First-principles data

According to r2SCAN meta-GGA, rock-salt zinc(II) oxide (space group Fm-3m, No. 225) (-0.5% uniaxial strain along [001]) has a calculated Eg of 1.55 eV. As measured, unstrained ZnO (wurtzite, P63mc) has a band gap of 3.2 eV. According to AM05, CdS (cadmium(II) sulfide) (space group P3_121, No. 152) has an average volume per atom of 22.2 Å³ per atom. In the lab, CdS (F-43m) shows a volume of 24.81 Å³/atom (diffraction). According to DFT (PBEsol), zinc-blende germanium carbide has a direction-averaged lattice contribution to the thermal conductivity at 300 K of 258.9 W m-1 K-1 and an average lattice thermal conductivity of the isotopically pure crystal at 300 K of 975.2 W m-1 K-1. At the DFT (PBEsol) level, CoPt2Cu (space group P4/mmm) shows an average volume per atom of 13.1 Å³ per atom. At the DFT-LDA level, YInO2S (space group P4mm, No. 99) shows a heat of formation of -2.47 eV/atom. At the r2SCANh level, In2Sc2AlN5 (space group R3m, No. 160) shows a calculated min. direct gap of 2.708 eV. According to r2SCAN meta-GGA, ordered Ba0.5Ca0.5Y2 (space group P4/mmm, No. 123) has a single-crystal elastic constant C33 of 30.41 GPa, a single-crystal elastic constant C44 of 10.81 GPa, a Poisson's ratio (Hill) of 0.347, a vL (polycrystal) of 3.050 km s⁻¹, a transverse wave speed cT in a polycrystalline solid of 1.477 km s⁻¹ and a Debye temperature derived from elastic moduli of 146.6 K. According to SevenNet-0 (machine-learned potential), Ag2CdSiSSe3 (space group Cm, No. 8) (-1% biaxial strain in the (001) plane) has an average volume per atom of 25.6 Å³ per atom. According to Stillinger-Weber (force field), ordered CdS0.6Te0.4 (space group I-4m2, No. 119) has a single-crystal elastic constant C44 of 33.43 GPa, a Poisson's ratio (Hill) of 0.268, a vL (polycrystal) of 4.059 km s⁻¹, a transverse wave speed cT in a polycrystalline solid of 2.284 km s⁻¹ and a Debye temperature derived from elastic moduli of 248.6 K. According to mBEEF, LiScNiSi (space group F-43m, No. 216) has an average volume per atom of 13.1 Å³ per atom. At the DFT (PBEsol) level, NaCu2PSe4 (space group I-42m) (remark: doubtful) shows a ⟨ε∞⟩ of 10.03 and an orientationally averaged refractive index in the long-wavelength limit of 3.166. According to HSE06 hybrid DFT, WAlO4 (space group Cmmm, No. 65) (+3.6% biaxial strain in the (010) plane) has a lowest optical phonon frequency at Γ (imaginary shown as negative) of -93.47 cm-1. According to DFT (PBEsol), CsKZrF6 (space group P312) has a Debye temperature derived from elastic moduli of 175.0 K. According to mBEEF, NiCuZnAl (space group F-43m, No. 216) has an average volume per atom of 12.1 Å³ per atom. At the HSE06 hybrid DFT level, ScNb2Si (space group P4/mmm, No. 123) (on the lattice of ScNb2Al) shows a lowest optical phonon frequency at Γ (imaginary shown as negative) of 140.3 cm-1. According to HSE06 hybrid DFT, B1 niobium(IV) carbide (+2% biaxial strain in the (110) plane) has an average volume per atom of 11.3 Å³ per atom. Experiment gives unstrained NbC (Fm-3m) a volume of 11.16 Å³/atom (diffraction). At the AM05 level, HfZr3Ir4As4 (space group P-43m, No. 215) shows a heat of formation of -0.90 eV/atom. At the HSE06 hybrid DFT level, YScNb2O8 (space group P2, No. 3) shows a calculated Eg of 5.24 eV. According to DFT (PBEsol), SrTiPd2Al (space group I-4m2) has an incompressibility of 87 GPa. At the TASK level, SrGeTe2 (space group R-3m, No. 166) shows a calculated Eg of 2.23 eV. At the DFT-LDA level, In2AlGaB2N6 (space group P1, No. 1) (at 4.5 GPa) shows a calculated min. direct gap of 2.250 eV. According to r2SCAN+rVV10, Cs2KCuF6 (space group Fm-3m) (-2.4% biaxial strain in the (111) plane) has a net magnetic moment μ of 0.20 μB/atom. According to PET-OMat-S+D3(BJ) (machine-learned potential), La4TeSe3S2 (space group Pm) has an average volume per atom of 31.6 Å³ per atom. At the r2SCAN meta-GGA level, Hf3Zr2TiAu3Cu3 (space group Cmm2, No. 35) shows an average distance from Zr to its 14 nearest neighbors of 3.098 angstrom. According to r2SCAN+D3(BJ), YbOCl (ytterbium oxide chloride) (space group R-3m, No. 166) (at 2 GPa) has a unit-cell parameter a of 3.697 angstrom, a lattice parameter c of 26.66 angstrom, a density ρ of 7.090 g/cm^3, a mean nearest-neighbor separation of 2.383 angstrom, a shortest bond length from Cl to its first coordination sphere of 2.726 angstrom and a longest Cl–X distance (X = first-shell neighbor) of 2.726 angstrom. As measured, YbOCl (R-3m) at ambient pressure has a = 3.725, c = 27.84 Å (powder, X-ray diffraction). According to HSE06 hybrid DFT, Ni3Zn3Ge (space group R-3m, No. 166) has a Hill shear modulus of 42.81 GPa, a Hill-averaged Young's modulus of 116.2 GPa, a single-crystal elastic constant C11 of 225.1 GPa, a single-crystal elastic constant C12 of 110.5 GPa, a single-crystal elastic constant C13 of 85.14 GPa and a single-crystal elastic constant C33 of 209.9 GPa. According to HSE06 hybrid DFT, BiTiO3 (space group R-3c, No. 167) has a calculated Eg of 0.00 eV. According to B1WC, Cs2Mg2Si2O7 (space group P-31m, No. 162) has an average volume per atom of 12.6 Å³ per atom. According to HSE06 hybrid DFT, Zn2HgSe2Te (space group Cm) has a calculated min. direct gap of 0.323 eV and a hole effective mass (harmonic mean over directions) of 0.154 m0. At the r2SCAN+rVV10 level, TiMoSi2 (space group Pmm2) shows an average volume per atom of 14.4 Å³ per atom. According to PET-OMat-S (machine-learned potential), NaCu3TiS4 (space group P-43m, No. 215) has a vL (polycrystal) of 4.680 km s⁻¹, a transverse wave speed cT in a polycrystalline solid of 2.250 km s⁻¹ and a Debye temperature derived from elastic moduli of 277.6 K. At the HSE06 hybrid DFT level, LaZr2Ir2 (space group I4/mmm, No. 139) shows a lowest optical phonon frequency at Γ (imaginary shown as negative) of 73.81 cm-1.